Calculated properties

Formula, Symmetry, Case, experiment, Method, Remark, Result
EuAl2Ge, Pnma, -, -, PBE+U, -, magnetic moment 1.76 μB/atom
BaSrTi2O6, P4/mmm, -, "Ba0.5Sr0.5TiO3 (alloy, Pm-3m): optical gap 3.05 eV (film, spin-coated at 5500 rpm on Si, annealed at 850 C, Tauc plot from reflectance)", GW (G0W0@PBE), -, calculated band gap 3.07 eV
calcium difluoride, Pmc21, +2.25% shear strain between [100] and [010], "unstrained CaF2 (fluorite, Fm-3m): smallest direct gap 11.7 eV (single crystal, Γ15-Γ1 interband transition, above exciton peak, reflection spectra)", HSE06@PBE, -, calculated smallest direct gap 8.943 eV
Sr3Ru2S7, C2/m, -, -, PET-OMat-S (machine-learned potential), -, heat of formation -1.01 eV atom⁻¹
Ba2Cd2BiAsF2, P4mm, +0.5% biaxial strain in the (001) plane, -, DFT-PBE, -, me* 0.20 m_e
In2AlN3, P-3m1, -, -, PET-OMat-S (machine-learned potential), -, B0 178 GPa
BiPS4, Cmcm, -, BiPS4 (Ibca): volume 24.13 Å³/atom (diffraction), DFT (r2SCAN), -, mean atomic volume 26.3 Å³ per atom
Ta3Mo, P4/mmm, "-2.25% biaxial strain in the (001) plane, other dimensions held", -, DFT-PBE, -, calculated band gap 0.00 eV
MgMn6Ga3As3, P-6m2, +2.4% biaxial strain in the (0001) plane, -, DFT-PBE, -, strain component in the direction normal to (0001) -0.968 %
wurtzite SnC, P63mc, -, -, DFT-PBE, -, mean atomic volume 16.4 Å³ per atom
Co3Fe, Pm-3m, on the lattice of Pt3Fe, -, DFT-PBEsol, without LO-TO splitting, highest Γ-point phonon frequency 139 cm^-1
Ga3AlAs4, P3m1, -1.5% uniaxial strain along [0001], -, MACE-MPA-0+D3(BJ) (machine-learned potential), without LO-TO splitting, highest Γ-point phonon frequency 352 cm^-1